[r2SCAN+rVV10] gamma-Si3N4 (Fd-3m): bulk modulus = 325 GPa; vs experiment: bulk modulus = 300 GPa (cubic spinel, isentropic, Birch-Murnaghan fit to shock data, zero-pressure density assumed, shock Hugoniot measurement)
[DFT (r2SCAN)] monoclinic CuTmO2 (P2/c): bulk modulus = 141 GPa
[DFT (r2SCAN)] hexagonal InIrRuHf (P63mc): bulk modulus = 175 GPa
[DFT (r2SCAN)] rock-salt scandium nitride (Fm-3m): bulk modulus = 213 GPa; vs experiment: bulk modulus = 221 GPa (powder, synchrotron XRD in a diamond anvil cell to 53.9 GPa)
[r2SCAN+rVV10] tetragonal AlGaCdSe4 (I-4): bulk modulus = 41 GPa
[DFT (r2SCAN)] HfFe2Co3 (P-3m1): bulk modulus = 176 GPa
[DFT (r2SCAN)] cubic BeFe2W (Fm-3m): bulk modulus = 162 GPa
[DFT (r2SCAN)] rhombohedral Al12Zn (R-3): bulk modulus = 93 GPa
[DFT (r2SCAN)] hexagonal ReAuN2 (P63/mmc): bulk modulus = 275 GPa
[DFT (r2SCAN)] tetragonal RuSn2Ba4O10 (I4/mmm): bulk modulus = 136 GPa
[DFT (r2SCAN)] Ti2GeSi3 (C2221): bulk modulus = 141 GPa
[DFT (r2SCAN)] monoclinic Cr7FeN8 (P2/m): bulk modulus = 261 GPa
[DFT (r2SCAN)] NbPtAl (Cmcm): bulk modulus = 212 GPa
[r2SCAN+rVV10] pilsenite (Bi4Te3): bulk modulus = 37 GPa
[DFT (r2SCAN)] hexagonal SnNi (P63/mmc): bulk modulus = 126 GPa
[r2SCAN+U] triclinic W4Mn2K3Cs9O24 (P-1): bulk modulus = 24 GPa
[r2SCAN+rVV10] cubic MoNaO3 (Pm-3m): bulk modulus = 218 GPa
[DFT-LDA] fergusonite yttrium niobate: bulk modulus = 170 GPa
[DFT (r2SCAN)] orthorhombic BiCe3Ge4O16 (C222): bulk modulus = 152 GPa
[DFT (r2SCAN)] hexagonal GaZr2C (P63/mmc): bulk modulus = 137 GPa
[r2SCAN+rVV10] monoclinic Cs6BSb3 (P21/m): bulk modulus = 15 GPa
[DFT (r2SCAN)] tetragonal MoLa3N5 (I4/mcm): bulk modulus = 129 GPa
[DFT (r2SCAN)] hexagonal InRuLaH2 (P63/mmc): bulk modulus = 87 GPa
[DFT (r2SCAN)] Ni5ZnGe3 (P63/mcm): bulk modulus = 166 GPa